trigonal In₃La₉O₂ in P3̄m1 by r2SCAN -> compression modulus 51 GPa
cubic ordered InSb₀.₂₅As₀.₇₅ in P4̄3m by r2SCAN+rVV10 -> compression modulus 56 GPa
ZnAlSbTe in R3m by r2SCAN -> compression modulus 52 GPa
tetragonal In₄MgSc₃ in I4/mmm by r2SCAN -> compression modulus 67 GPa
monoclinic strontium trisulfide in Pc by r2SCAN -> compression modulus 35 GPa
orthorhombic perovskite strontium hafnate in Pnma by r2SCAN -> compression modulus 167 GPa
tetragonal Pt₂PdSc₄ in I4/mmm by r2SCAN -> compression modulus 114 GPa
pyrochlore La2Hf2O7 in Fd-3m by r2SCAN -> compression modulus 176 GPa
FeSi2 in Cmce by r2SCAN -> compression modulus 197 GPa [expt.: bulk modulus = 243.5 GPa]
rock-salt hafnium mononitride by r2SCAN -> compression modulus 284 GPa [expt.: bulk modulus = 306 GPa (rock salt, from single-crystal elastic constants)]
tetragonal indium monoxide in I4/mmm by r2SCAN -> compression modulus 96 GPa
Hf3SnO8 in P2 by r2SCAN -> compression modulus 191 GPa
monoclinic Nb₂Zr₂C₃ in C2/m by r2SCAN -> compression modulus 206 GPa
cubic perovskite NbBaO₃ in Pm3̄m by PBEsol -> compression modulus 187 GPa
rock-salt lanthanum monoxide by r2SCAN -> compression modulus 135 GPa
rock-salt lanthanum nitride in Fm3̄m by r2SCAN -> compression modulus 132 GPa [expt.: bulk modulus = 135.5 GPa (powder, high-pressure XRD)]
tetragonal sodium niobium oxide in P4/mbm by r2SCAN -> compression modulus 147 GPa [expt.: NaNbO3 (Pbcm): bulk modulus = 157.5 GPa (298 K)]
rhombohedral chromium(III) oxide in R3̄c by r2SCAN -> compression modulus 234 GPa [expt.: bulk modulus = 238 GPa (corundum type, Birch-Murnaghan fit, K' fixed at 4)]
hexagonal InScEr in P6₃/mmc by r2SCAN -> compression modulus 65 GPa
tetragonal Ti₂Si in I4/mcm by r2SCAN -> compression modulus 149 GPa
hexagonal ordered Sr₀.₅Ca₀.₅ in P6̄m2 by r2SCAN -> compression modulus 14 GPa
tetragonal Al₅Cu₂Zr in I4/mmm by r2SCAN -> compression modulus 121 GPa
theta-aluminium fluoride by r2SCAN -> compression modulus 118 GPa [expt.: AlF3 (R-3c): bulk modulus = 53.06 GPa (powder, 295 K, diamond-anvil X-ray diffraction)]
orthorhombic AlCo₂Tm₂ in Immm by r2SCAN -> compression modulus 94 GPa